Simulation summary

Compound  Symmetry  System  Theory  Volume [Å³/atom]  measured
CaScS2  R-3m  -  HSE12s  19.7  -
CaTl2Bi2  P63/mmc  -  HSE06  36.4  -
carbon dioxide  P42/mnm  -  optB86b-vdW  14.0  CO2 (Pa-3): volume = 14.82 Å³/atom (150 K, diffraction)
PbCd5S6  P3m1  -  PBEsol  26.2  -
ZnAl2Se2S2  P-4  -  r²SCAN  22.4  -
wurtzite mercury sulfide  -  -  vdW-DF-cx  26.1  HgS (F-43m): volume = 25.05 Å³/atom (diffraction)
BaGa2Se4  Cccm  under biaxial strain of +2.25% in the (010) plane  vdW-DF2  33.2  -
La2Co2NiPt  Pmma  Pmma site ordering, fraction of unlike pairs = 100%  PET-OMat-S (machine-learned potential)  20.1  -